Calculated properties

With HSE06, we obtain for Zr4C3O [Pm-3m] a compression modulus of 242 GPa. With OFR2, we obtain for BaS2 [Immm, #71] a mean atomic volume of 29.4 Å³/atom. When BaS2 (C2/c) is measured, the volume is 29.04 Å³/atom (diffraction).